| compound | symmetry | system | theory | result | experiment |
|---|---|---|---|---|---|
| SmNi2Si2 | I4/mmm, tetragonal | - | DFT (r2SCAN) | V/N 15.2 A^3/atom | volume = 15.30 Å³/atom (diffraction) |
| Ga3OCl5 | P-1, triclinic | - | r²SCAN+rVV10, harmonic | r2SCAN wavenumber of the lowest Γ-point optical phonon (negative when imaginary) 36 cm-1; max. phonon frequency at q = 0 (r2SCAN, without NAC) 812 cm-1; r2SCAN minimum phonon frequency ω_min over cell-doubling modes (< 0 if imaginary) 21 cm-1; most negative vibrational frequency with the r2SCAN meta-GGA (0 if all frequencies are real) 0 cm-1; highest lattice vibrational frequency from the r2SCAN meta-GGA 813 cm-1; mode-averaged phonon frequency ω_avg from the r2SCAN meta-GGA 200 cm-1 | - |
| Lu3YO6 | Ia-3, cubic | - | hybrid DFT (HSE06) | calculated Eg^dir 5.51 eV; calculated SOC-corrected band gap 5.48 eV; ρ_calc 8.29 g cm⁻³; energy above the convex hull of competing phases 1 meV/atom | - |
| Sn13O24 | P42/m | (100) surface | DFT (r2SCAN) | surface energy 0.90 J/m2 | - |
| Mg2Ge3O8 | P6_3mc, hexagonal | - | DFT (r2SCAN) | net magnetic moment μ 0.00 μ_B/atom | - |
| Ta4O | P2/c, monoclinic | - | DFT-PBEsol | ρ_calc 16.21 g cm⁻³; energy above the convex hull of competing phases 51 meV/atom; N(EF) 0.50 per eV per atom | - |
| Pr3Th4N7 | R3 | - | DFT (r2SCAN) | minimum plasma frequency over polarization directions 4.37 eV; ωp,mid/ωp,max (principal values) 1; solar absorptance of a flat surface 44 %; visible light transmittance of a film 10 nm thick 87 %; quasi-static Q_LSPR (−ε1/ε2) at 633 nm 0.96; optical reflectivity at a wavelength of 633 nm 46 % | - |
| Cu3Au3Nb2Se8 | R3m, rhombohedral | - | r²SCANh | net magnetic moment μ 0.00 μ_B/atom | - |
| Pb2NiTeO6 | C2/m, monoclinic | (1-10) slab | DFT (r2SCAN) | surface energy 0.69 J/m2 | - |
| CsAg4InSnAs4Se12 | I-4 | temperature: 300 | Boltzmann equation in PET-MAD, on a structure that the potential relaxed and DFT didn't | average fractional linewidth Γ/ω at T = 300 K from the phonon BTE with an ML potential 9.60 % | - |
| Sr8Bi6PaSbO24 | P-1 | wavelength: 580, thickness: 600, diameter: 10, bias: 0.5, gap: HSE06, bands: semilocal | AMSET (on r²SCAN's bands) | μn (photodiode) 64.8 cm²/Vs; μp in the photodiode 11.2 cm²/Vs | - |
| AlTi(BO3)2 | P2/c, monoclinic | - | r²SCAN+U, Reuss's bound at 300 K | bulk modulus at 300 K (Reuss average, r2SCAN+U) 192.7 GPa | - |